{"formula": "intermetallic Au4InBi", "sg": "R3", "xc": "DFT-PBEsol", "remark": "doubtful", "longest distance from Au to its first shell of neighbours [Å]": 3.612}
{"formula": "BiSbS2I2", "sg": "Pmn2_1", "case": "+0.5% uniaxial strain along [100]", "xc": "SevenNet-0+D3(BJ) (machine-learned potential)", "energy relative to the unstrained cell [meV/atom]": 0.088, "uniaxial stress, positive in tension [GPa]": 0.194}
{"formula": "wurtzite AlSb", "xc": "r²SCAN+D3(BJ)", "lowest optical phonon at the zone centre (negative if imaginary) [cm⁻¹]": 50.33, "mean electronic relative permittivity": 9.974, "observed": "AlSb (F-43m): electronic permittivity = 10.2 (optical dielectric constant)"}
{"formula": "InBP2", "sg": "R3m", "xc": "SCAN", "remark": "doubtful: it includes the strain energy of another functional's geometry", "formation energy [eV/atom]": 0.1}
{"formula": "strontium zirconium oxide SrZrO3", "sg": "Pm-3m", "case": "on the lattice of SrTiO3", "xc": "DFT-PBE", "lowest optical phonon at the zone centre (negative if imaginary) [cm⁻¹]": -135.6}
{"formula": "vanadium platinum silicide V6PtSi", "sg": "Pm-3", "xc": "PET-OMat-S (machine-learned potential)", "remark": "without LO-TO splitting", "highest zone-center phonon [cm-1]": 321}
{"formula": "NiCu", "sg": "P-6m2", "xc": "DFT-PBE", "volume [Å³/atom]": 11}
{"formula": "ScInN2", "sg": "R-3m", "case": "+3% uniaxial strain along [0001]", "xc": "DFT-PBE", "lowest optical phonon at the zone centre (negative if imaginary) [cm⁻¹]": 109.0, "mean electronic relative permittivity": 9.445, "long-wavelength refractive index (mean over directions)": 3.073}
{"formula": "AlGa2BAs4", "sg": "Pm", "case": "+1.5% uniaxial strain along [100]", "xc": "PBEsol0", "computed band gap [eV]": 1.8}
{"formula": "MgZnO2", "sg": "P1", "case": "Cm order with 58% unlike pairs", "xc": "r²SCAN+D4", "computed band gap [eV]": 2.4, "observed": "MgZnO2 (alloy, P63mc): band gap = 4.5 eV (film)"}
{"formula": "aluminum boride AlB2", "sg": "P6/mmm", "xc": "DFT-r2SCAN", "formation energy [eV/atom]": 0.0, "observed": "formation enthalpy = -67 kJ/mol, or -0.231 eV/atom (hexagonal)"}
{"formula": "SnGeSi2O8", "sg": "Immm", "case": "on the lattice of TiGeSi2O8", "xc": "DFT-PBEsol", "computed band gap [eV]": 3.1}